1. TiCa3CAs2 [P-6m2, No. 187]: PBE magnetization M 0.00 Bohr magnetons per atom
2. MoZrTe4 [P-6m2, No. 187], +4.5% biaxial strain parallel to (0001), zero out-of-plane strain: LDA energy relative to the unstrained structure 40.50 meV per atom, avg. in-plane stress (+ = tension) 5.120 GPa
3. Heusler InAu2La: SevenNet-l3i5 (machine-learned potential) heat of formation -0.73 eV/atom
4. 3R-MoSSe [R3m, No. 160], biaxial ε_∥ = -1%, (0001) plane: PBE+D3(BJ) CBM effective mass 0.52 mₑ
5. BAlPSb [P3m1, No. 156]: MACE-MPA-0 (machine-learned potential) B_0 77 GPa
6. Ni3Cu5 [P2/m]: r2SCAN (remark: doubtful: it includes the strain energy of another functional's geometry) heat of formation 0.06 eV/atom
7. Cr3Te4 [C2/m], -1% biaxial strain in the (010) plane: PBE density of states N(E) averaged over approximately E_F ± 0.2 eV 0.352 states/eV per atom, spin polarisation near the Fermi level 83.30 %, maximum site-projected spin moment 3.349 Bohr magnetons, energy relative to the unstrained structure 1.372 meV per atom, avg. in-plane stress (+ = tension) -0.866 GPa; vs measured: unstrained Cr3Te4 (monoclinic, C2/m): ordered moment 2.68 μB (single crystal, for Cr, 3 K, field-dependent magnetization M(H))
8. Al2GaInN4 [Pm, No. 6], +0.75% uniaxial strain parallel to [100]: PBEsol mean atomic volume 11.9 A^3/atom
9. InY2AlN4 [P-4m2]: PBEsol mean atomic volume 14.7 A^3/atom
10. 3C-SiC [F-43m]: rVV10 mean atomic volume 10.6 A^3/atom; vs measured: volume 10.35 Å³/atom (diffraction)
11. Ga2PAs [Cmm2, No. 35], ε = -3% along [100], all other strain components zero: PBEsol mean NN distance 2.356 angstrom, shortest As–neighbor distance in the first coordination shell 2.394 angstrom, d_max from As to its first coordination shell 2.431 angstrom
12. Cd6S3SeTe2 [P3m1, No. 156]: Stillinger-Weber (force field) mean atomic volume 28.1 A^3/atom
13. Si8CGe7 [C2, No. 5], +1.5% biaxial strain parallel to (001), zero out-of-plane strain: HSE06@PBE theoretical band gap 0.90 eV
14. CoMnNa2As2 [P-4m2, No. 115]: WC (remark: doubtful: it includes the strain energy of another functional's geometry) heat of formation -0.32 eV/atom
15. VWO4 [Cmmm, No. 65]: PBEsol density of states N(E) averaged over approximately E_F ± 0.2 eV 0.497 states/eV per atom, spin polarisation near the Fermi level 47.42 %, maximum site-projected spin moment 1.578 Bohr magnetons
16. Ge2SiC [Pmm2, No. 25], pressure: 7.5 GPa: PBEsol density of states N(E) averaged over approximately E_F ± 0.4 eV 0.143 states/eV per atom
17. W2MoO9 [Cmmm, No. 65], +1.5% uniaxial strain parallel to [001]: r2SCAN+rVV10 energy relative to the unstrained structure 5.862 meV per atom, σ (uniaxial, tension positive) 8.246 GPa
18. SnCo2Tb6 [Immm, No. 71]: PBE mean atomic volume 25.4 A^3/atom
19. Cd2Ta2O7 (cadmium pyrotantalate) [Fd-3m, No. 227], biaxial ε_∥ = +1.5%, (001) plane: HSE06@PBE theoretical band gap 3.53 eV; vs measured: unstrained Cd2Ta2O7 (Fd-3m): band gap 3.35 eV
20. GaAlIn2Sb4 [Pm, No. 6]: PBE mean first-shell distance at the Sb site 2.772 angstrom
21. Al2PSb [R3m]: PBEsol (remark: without LO-TO splitting) highest phonon wavenumber at q = 0 (without LO–TO splitting) 413 cm-1
22. Al4Bi2O9 [Pbam, No. 55], biaxial ε_∥ = -0.75%, (001) plane: PET-OMat-S+D3(BJ) (machine-learned potential) energy relative to the unstrained structure 1.109 meV per atom, avg. in-plane stress (+ = tension) -2.001 GPa
23. hcp titanium: PBEsol elastic Debye temperature θ_D 402.9 K; vs measured: Debye temperature 425 K (calorimetric, low-temperature specific heat)
24. AlGa2InO6 [R3, No. 146]: r2SCAN (remark: without LO-TO splitting) highest phonon wavenumber at q = 0 (without LO–TO splitting) 696 cm-1
25. Ti2Zr3Hf2N7 [C2/m, No. 12], -3% uniaxial strain parallel to [001]: PBEsol d_max from Zr to its first coordination shell 2.265 angstrom, average transverse strain 0.743 %
26. GaInTe2 [I222, No. 23]: MACE-MPA-0 (machine-learned potential) mean atomic volume 31.3 A^3/atom
27. InYN2 [P-3m1, No. 164], pressure: 4 GPa: PET-OMat-S (machine-learned potential) mean atomic volume 13.6 A^3/atom
28. 2H-germanium, biaxial ε_∥ = -3%, (0001) plane: r2SCAN mean atomic volume 21.7 A^3/atom; vs measured: unstrained Ge (Fd-3m): volume 22.64 Å³/atom (298 K, diffraction)
29. In2Cu [Fm-3m]: LDA (remark: without LO-TO splitting) highest phonon wavenumber at q = 0 (without LO–TO splitting) 164 cm-1
30. GeSiO4 [Cmmm, No. 65], +2% uniaxial strain parallel to [010]: rigid-ion Morse (force field) energy relative to the unstrained structure 4.960 meV per atom, σ (uniaxial, tension positive) 8.738 GPa
31. CsBe2BO3F2 [R32], at 5 GPa: PBEsol theoretical minimum direct band gap 6.753 eV; vs measured: CsBe2BO3F2 (R32) at ambient pressure: optical gap 8.23 eV (UV absorption edge)
32. cuprous bromide-V, pressure: 2 GPa: PET-OMAD-S (machine-learned potential) (remark: without LO-TO splitting) highest phonon wavenumber at q = 0 (without LO–TO splitting) 210 cm-1; vs measured: CuBr (F-43m) at ambient pressure: highest zone-centre phonon 138 cm⁻¹ (single crystal, 80 K, Raman)